DFT results

CsI6Pb2Rb (space group P4/mmm) by MACE-MPA-0+D3(BJ) (machine-learned potential) -> ΔHf -1.25 eV atom⁻¹
N2OTi2 (space group I4/mmm) by DFT-r2SCAN -> average volume per atom 14.1 Å³ per atom
Ga4Mg3N8Zn3 (space group C2) by DFT-PBEsol -> direction-averaged hole mass mh (harmonic mean) 0.403 m_0
TaGe (space group F-43m) by DFT-r2SCAN -> average volume per atom 24.7 Å³ per atom
Sn2GeSi5 (space group Cm), -1% uniaxial strain along [100] by DFT-PBEsol -> maximum first-shell Si–neighbour separation r_max 2.562 Å, average Poisson strain 0.291 %
ordered CdSe0.4Te0.6 (space group Cm) by Stillinger-Weber (force field) -> average volume per atom 31.3 Å³ per atom
PdNi3Si4 (space group Pm), +2% biaxial strain in the (100) plane by DFT-PBE -> maximum first-shell Si–neighbour separation r_max 2.782 Å, out-of-plane strain ε⊥ for the (100) orientation -1.861 %
CsP4F13 (space group I-4), -2.25% uniaxial strain along [001], other dimensions held by HSE06@PBE -> calculated bandgap 6.26 eV
Cr2MoN4W (space group P3m1) by DFT-PBE -> lattice parameter a 2.799 Å, c-axis length 10.90 Å, calculated density 9.877 g/cm³, average nearest-neighbor distance 2.087 Å, shortest center-to-vertex distance in the W coordination polyhedron 2.119 Å, maximum first-shell W–neighbour separation r_max 2.122 Å
Ge2ZrTiO6 (space group P4mm) by DFT-r2SCAN -> ΔHf -2.38 eV atom⁻¹
rocksalt CV (space group Fm-3m) by optB86b-vdW -> N(E) within ~0.2 eV of EF 0.566 states/eV per atom, ⟨vF⟩ 4.636 10⁵ m/s, GH 221.7 GPa, Young's modulus E in the Hill approximation 539.0 GPa, elastic modulus C11 676.9 GPa, elastic modulus C12 135.8 GPa [measured: shear modulus 157 GPa (298 K), Young's modulus 430 GPa (polycrystal, ultrasonic)]
ClGa2P (space group R3m) by PBE0@PBE -> calculated smallest direct gap 3.104 eV
AlB2Fe2 (space group Cmmm) by DFT-PBEsol -> calculated density 5.996 g/cm³, average nearest-neighbor distance 1.995 Å, lattice parameter a 2.892 Å, b 10.99 Å, c-axis length 2.793 Å, average distance from the Fe site to its 6 nearest neighbors 2.123 Å [measured: a = 2.917, b = 11.033, c = 2.866 Å (single crystal, 293 K, single-crystal X-ray diffraction, on the paper's own axes)]
Li2S4SnZn (space group I-4) by MACE-MPA-0 (machine-learned potential) -> ΔHf -0.91 eV atom⁻¹
HfMg4O8Ti (space group P222_1), +2.4% biaxial strain in the (001) plane by SevenNet-0 (machine-learned potential) -> average volume per atom 11.8 Å³ per atom
C6HfNbW4 (space group P3m1), on the lattice of HfTa4NbC6 by DFT-PBEsol -> N(E) within ~0.4 eV of EF 0.446 states/eV per atom
GaIn2P3 (space group Imm2) by DFT (LDA) -> average volume per atom 23.1 Å³ per atom
AsBiS3, two-dimensional (2D) nanosheet by HSE06@PBE -> calculated bandgap 1.98 eV
Mo5N8Ti3 (space group Pmm2), -1.5% uniaxial strain along [001] by r²SCAN+rVV10 -> N(E) within ~0.4 eV of EF 0.300 states/eV per atom
ordered WS0.25Se1.75 (space group P3m1), +2.4% biaxial strain in the (0001) plane, other dimensions held by GFN1-xTB (tight binding) -> direction-averaged hole mass mh (harmonic mean) 0.770 m_0, strain-induced change in total energy 13.26 meV/atom, average in-plane normal stress (+ tensile, − compressive) 4.573 GPa
Cd5S2SeTe2 (space group R3m), +2% biaxial strain in the (0001) plane by Stillinger-Weber (force field) -> strain-induced change in total energy 7.032 meV/atom, average in-plane normal stress (+ tensile, − compressive) 1.911 GPa
Al2CoMn (space group P4/mmm) by DFT-PBE -> ΔHf -0.38 eV atom⁻¹
WMoCuAl5 (space group P4/mmm), -0.8% biaxial strain in the (001) plane by PW91 -> calculated bandgap 0.00 eV
ordered Ta0.5Nb0.5P (space group Imm2), Imm2 order with 17% unlike pairs by DFT-PBE -> calculated density 8.751 g/cm³, average nearest-neighbor distance 2.537 Å, lattice parameter a 3.338 Å, b 3.342 Å, c-axis length 34.27 Å
Au2Ti (space group I4/mmm) by DFT-PBEsol -> average volume per atom 16.4 Å³ per atom [measured: volume 16.74 Å³/atom (diffraction)]
HfSi3O8 (space group Fmm2) by rSCAN -> calculated bandgap 5.43 eV
ordered Hf0.5Zr0.5N (space group P4/mmm) by DFT-PBE -> average volume per atom 11.9 Å³ per atom
TaW3Si8 (space group Pmmm), +2% biaxial strain in the (001) plane by DFT-PBE -> maximum first-shell W–neighbour separation r_max 2.679 Å, out-of-plane strain ε⊥ for the (001) orientation -0.701 %
Ta6AlSnC4 (space group P-6m2) by rev-vdW-DF2 -> N(E) within ~0.4 eV of EF 0.344 states/eV per atom
HfO4Ta (space group P-4m2) by revPBE -> N(E) within ~0.2 eV of EF 0.693 states/eV per atom
AsBaFZn (space group P4/nmm), -1.6% uniaxial strain along [100] by DFT-r2SCAN -> calculated bandgap 0.59 eV
ordered Cd0.5Zn0.5O (space group P3m1), at 10 GPa by DFT-PBE -> lattice parameter a 3.321 Å, c-axis length 11.29 Å, calculated density 6.462 g/cm³, average nearest-neighbor distance 2.021 Å, average distance from the Cd site to its 4 nearest neighbors 2.151 Å